HSE run on ordered Bi2Te1.5S1.5 (R3m) finished: theoretical minimum direct band gap = 0.76 eV; vs observed: Bi2Te1.5S1.5 (alloy, R-3m): band gap = 0.2 eV (ARPES at 10-80 K)
r²SCAN+U run on Ba2Ni3O8 (R-3m) finished: E_form = -1.37 eV/atom